{"formula": "V8Si3Te7", "sg": "Amm2", "xc": "DFT-PBEsol", "mean atomic volume [Å³/atom]": 22}
{"formula": "Nb₂Hf₇N₉", "sg": "No. 225", "xc": "DFT-PBEsol", "mean atomic volume [Å³/atom]": 11}
{"formula": "Hf₃GeN₂", "sg": "No. 194", "case": "neutral nitrogen monovacancy", "xc": "DFT-r2SCAN", "vacancy-induced change in total magnetic moment [μ_B]": 0.00}
{"formula": "In₂Mg₉O₁₂", "sg": "No. 12", "xc": "DFT-r2SCAN", "ΔH_f [eV/atom]": -2.7}
{"formula": "CdMgTe₂", "sg": "No. 122", "xc": "DFT-HSE06", "calculated bandgap energy [eV]": 2.4}
{"formula": "MgSO4", "sg": "Cmcm", "xc": "a fit to the RPA's screening (on r2SCAN's bands)", "inverse screening length [Å⁻¹]": 1.48}
{"formula": "MgCu₂Te₂", "sg": "No. 166", "xc": "optB86b-vdW", "mean atomic volume [Å³/atom]": 22}
{"formula": "Pt₆NiSc", "sg": "No. 225", "case": "(331) surface", "xc": "DFT-r2SCAN", "E_surf [J/m2]": 1.9}
{"formula": "lutetium sulfide", "sg": "No. 12", "xc": "r2SCAN+D4", "ΔH_f [eV/atom]": -2.3}
{"formula": "CrY₂B₆", "sg": "No. 55", "case": "(130) surface", "xc": "DFT-r2SCAN", "E_surf [J/m2]": 2.8}
{"formula": "VTiNaO₄", "sg": "No. 62", "xc": "DFT-HSE06", "calculated bandgap energy [eV]": 2.1}
{"formula": "Mo₂NbCuSe₆", "sg": "No. 36", "xc": "r2SCAN+rVV10", "G [GPa]": 40, "Young's modulus E [GPa]": 102}
{"formula": "AlFeIr₂", "sg": "No. 225", "case": "(110) surface", "xc": "DFT-r2SCAN", "E_surf [J/m2]": 2.2}
{"formula": "LiInO2", "sg": "R-3m", "xc": "DFT-HSE06", "calculated E_g^dir [eV]": 4.15, "bandgap calculated with spin–orbit coupling (SOC) [eV]": 4.04, "calculated density [g/cm3]": 5.87, "formation energy ΔE_cp relative to the most competing phases [meV per atom]": 21, "observed": "LiInO2 (I41/amd): optical gap 4.0 eV (from a Tauc plot, at an unstated temperature, by diffuse reflectance, on a powder)"}
{"formula": "PdSi₉", "sg": "No. 164", "xc": "DFT-r2SCAN", "magnetic moment [Bohr magnetons per atom]": 0.0}
{"formula": "MoNb₂Ag₂O₈F₂", "sg": "No. 39", "case": "(010) surface", "xc": "r2SCAN+rVV10", "IE (semilocal DFT) [eV]": 8.46, "electron affinity at the semilocal level [eV]": 6.78}